* hexagonal close-packed Al: rSCAN volume 16.0 Å3/atom [measured: Al (Fm-3m): volume = 16.60 Å³/atom (diffraction)]
* VNbTa3N5 (P3m1): r2SCAN volume 10.4 Å3/atom
* Pt2Nb (Immm): WC volume 15.6 Å3/atom [measured: volume = 15.60 Å³/atom (diffraction)]
* In2AlAs3 (Cm): vdW-DF3-opt1 volume 22.2 Å3/atom